Computed values

compound, symmetry, case, theory, remark, result, expt.
N6Sr, Fddd, -, r2SCANh, -, calculated VBM–CBM gap 4.88 eV, -
triclinic CuO4W, -, -, BLYP, -, "a-axis lattice constant 5.062 Å; lattice constant b 4.980 Å; lattice parameter c 6.385 Å; interaxial angle alpha 85.14 °; ∠(a, c) 75.23 °; lattice angle γ 83.32 °", "a = 4.709, b = 5.845, c = 4.884 Å (triclinic cuproscheelite, powder x-ray diffraction, on the paper's own axes)"
Mn3S12Sb4Sm2, C2/m, -, DFT-PBE, -, E_f -0.77 eV atom⁻¹, -
perovskite KNiF3, Pm-3m, -, PBE+D3, in its own antiferromagnetic order, net magnetic moment μ 0.00 μ_B/atom, -
Th3Si2, P4/mbm, -, DFT (r2SCAN), -, volume 25.8 Å3/atom, volume = 25.50 Å³/atom (diffraction)
cubic Na2O4W, -, -, "HSE06, corrected for spin-orbit coupling", -, E_f -2.16 eV atom⁻¹, "formation enthalpy = -1547 kJ/mol (cubic, 298 K)"
gamma-Ni31Si12, -, -, revPBE, -, E_f -0.47 eV atom⁻¹, formation enthalpy = -1850 kJ/mol
CdS4Sc2, Fd-3m, geometry: r2SCAN, HISS, -, calculated VBM–CBM gap 2.50 eV, band gap = 2.3 eV (spinel)
CdGe2Na2Se6, Cc, geometry: r2SCAN-rVV10, mBJ, -, calculated minimum direct band gap 2.35 eV, -
rocksalt FK, -, -, DFT (r2SCAN), -, K_0 35 GPa, "bulk modulus = 30.7 GPa (298 K, compressibility)"
B4K2O7, P-1, -, vdW-DF-cx, -, volume 11.9 Å3/atom, volume = 11.92 Å³/atom (diffraction)
BaSi2O5, Pnma, -, hybrid DFT (HSE06), -, static ε_r 8.2, "static permittivity = 6.7 (polycrystal, 92% dense, Hakki-Coleman resonator)"